Compound & Space group & Case & experiment & Theory & Remark & Result \\
\hline
InGaAs₂ & No. 156 & - & - & GFN1-xTB (tight binding) & - & volume 25 Å³/atom \\
HgZn3S3Se & P3m1 & - & - & GGA-PBEsol & - & E_form -0.6 eV per atom \\
Si₆Ge₅C & No. 8 & - & - & HSEsol & - & calculated bandgap 0.7 eV \\
HfSiC2 & R3m & - & - & r²SCAN & doubtful & average electron effective mass 0.63 m_e \\
Cr₈Ag₅O₁₆ & No. 2 & - & - & r²SCAN & - & largest atomic spin magnetic moment 2.750 Bohr magnetons \\
cubic chromium nitride & - & - & Young's modulus 400 GPa (298 K); CrN (Fm-3m): C11 540 GPa (film, X-ray diffraction strain analysis of a polycrystalline coating), Poisson's ratio 0.22 (film) & MACE-MPA-0 (machine-learned potential) & not the ground state & polycrystalline shear modulus in the Voigt-Reuss-Hill approximation 37.54 GPa; modulus of elasticity (Hill average) 103.7 GPa; elastic tensor component C11 320.0 GPa; elastic tensor component C12 58.11 GPa; elastic tensor component C44 10.40 GPa; ν (Hill average) 0.381 \\
tungsten dioxide (WO₂) & No. 136 & on the lattice of PbO2 & - & MACE-MPA-0 (machine-learned potential) & - & lowest Γ-point phonon frequency excluding acoustic modes (imaginary reported as negative) 52.21 1/cm \\
zinc-blende cobalt mononitride & - & -3.6% uniaxial strain along [111], other dimensions held & - & GGA-PBE & - & lowest Γ-point phonon frequency excluding acoustic modes (imaginary reported as negative) 640.6 1/cm \\
Ga₂TeSe & No. 160 & -1.5% biaxial strain in the (0001) plane, other dimensions held & GaTe0.5Se0.5 (alloy, monoclinic, C2/m): band gap 1.8 eV (nanostructure, photoluminescence) & HSE06@PBE & doubtful: the step to a band edge, which was taken from another method's bands, may not hold here & calculated bandgap 0.9 eV \\
sphalerite zinc selenide & - & -4.5% biaxial strain in the (001) plane & - & Stillinger-Weber (force field) & - & E(ε) − E(0) 30.25 meV per atom; ⟨σ_∥⟩ (tension positive) -5.471 GPa \\
MnAuSb & No. 129 & - & - & GGA-PBE & doubtful: it includes the strain energy of another functional's geometry & E_form 0.2 eV per atom \\
Pt3IrGeSi3 & Pm & at 16 GPa & - & GGA-PBEsol & - & volume 14 Å³/atom \\
Pt₃CoSi₄ & No. 11 & +1% biaxial strain in the (010) plane & - & GGA-PBEsol & - & volume 14 Å³/atom \\
Li₂TiWO₆ & No. 83 & - & - & GGA-PBEsol & doubtful & average electron effective mass 0.48 m_e \\
MgGdCo4 & F-43m & - & - & PET-OMat-S (machine-learned potential) & not the ground state & polycrystalline shear modulus in the Voigt-Reuss-Hill approximation 33.02 GPa; modulus of elasticity (Hill average) 89.65 GPa; elastic tensor component C11 140.2 GPa; elastic tensor component C12 87.08 GPa; elastic tensor component C44 38.22 GPa; ν (Hill average) 0.357 \\
CoAgSn₂ & No. 31 & - & - & MACE-MPA-0 (machine-learned potential) & - & E_form 0.1 eV per atom \\
La2NP & R-3m & -4.5% biaxial strain in the (0001) plane, other dimensions held & - & GGA-PBE & - & ⟨d_NN⟩ 2.698 angstrom; shortest P–neighbor distance in the first coordination shell 2.883 angstrom; longest P–neighbour distance in the first coordination sphere 2.883 angstrom \\
YInGaN₃ & No. 12 & - & - & GGA-PBEsol & - & average electron effective mass 0.11 m_e \\
cubic BTO & - & at 4 GPa, started as I4/mcm & BaTiO3 (P4mm) at ambient pressure: shear modulus 37 GPa (298 K); BaTiO3 (cubic, Pm-3m) at ambient pressure: Young's modulus 120 GPa (ceramic, above Tc), C11 214 GPa, C12 140 GPa, C44 108 GPa (single crystal, paraelectric phase) & GGA-PBEsol & - & polycrystalline shear modulus in the Voigt-Reuss-Hill approximation 124.3 GPa; modulus of elasticity (Hill average) 308.4 GPa; elastic tensor component C11 351.5 GPa; elastic tensor component C12 121.5 GPa; elastic tensor component C44 130.9 GPa; enthalpy relative to the Pm3̄m phase -0.08 meV per atom \\
HfSi2 & Fddd & - & HfSi2 (C49, Cmcm): density 7.97 g/cm³ & GGA-PBE & - & mass per unit volume 8.019 g cm⁻³; ⟨d_NN⟩ 2.639 angstrom; lattice parameter a 5.058 angstrom; unit cell dimension b 8.628 angstrom; c 8.909 angstrom; ⟨d_NN⟩ (Hf site, 14-fold coordination) 2.967 angstrom \\
HfSi₃O₈ & No. 25 & - & - & r²SCAN & - & calculated bandgap 4.0 eV \\
SnMoSe4 & P-3m1 & - & - & LDA & doubtful & D(E) averaged from about 0.2 eV below to about 0.2 eV above E_F 0.296 states/eV per atom \\
copper(II) selenide (CuSe) & - & freestanding sheet & - & GGA-PBE & without LO-TO splitting & maximum zone-center phonon frequency (no LO-TO splitting) 225 1/cm \\
WMoS₂Te₂ & No. 187 & - & - & rVV10 & doubtful & polycrystalline shear modulus in the Voigt-Reuss-Hill approximation 32.53 GPa; modulus of elasticity (Hill average) 80.13 GPa; elastic tensor component C11 165.2 GPa; elastic tensor component C12 40.57 GPa; elastic tensor component C13 13.48 GPa; elastic tensor component C33 54.78 GPa \\
Ru11Rh & Amm2 & - & - & r2SCAN+D3(BJ) & - & volume 13 Å³/atom \\
WMoTe₄ & - & freestanding sheet, -1% biaxial strain in its plane & - & GGA-PBEsol & doubtful & average electron effective mass 0.97 m_e \\
LiAgClBr & P4/mmm & - & - & GGA-PBEsol & - & elastic tensor component C13 32.47 GPa; elastic tensor component C33 74.37 GPa; elastic tensor component C44 10.80 GPa \\
α-GaPO4 & P3121 & -1.5% biaxial strain in the (0001) plane & unstrained GaPO4 (P3121): band gap 7.1 eV & GGA-PBE & - & calculated minimum direct band gap 4.561 eV \\
L12 Fe₃Ni & No. 221 & - & - & GGA-PBEsol & doubtful & average band velocity magnitude at E_F 2.554 10⁵ m/s \\
L12 TiZn3 & Pm-3m & - & volume 15.20 Å³/atom (diffraction) & PET-OMAD-S (machine-learned potential) & - & volume 14 Å³/atom \\
NbW₃AlN₅ & No. 156 & - & - & GGA-PBE & - & D(E) averaged from about 0.2 eV below to about 0.2 eV above E_F 0.400 states/eV per atom \\
Ir₂CoPtAl₄ & No. 65 & - & - & MACE-MPA-0 (machine-learned potential) & - & polycrystalline shear modulus in the Voigt-Reuss-Hill approximation 77.18 GPa; modulus of elasticity (Hill average) 207.2 GPa; ν (Hill average) 0.343; isotropic aggregate V_P 5.283 km/s; isotropic aggregate V_S 2.586 km/s; θ_D from elastic constants 363.8 K \\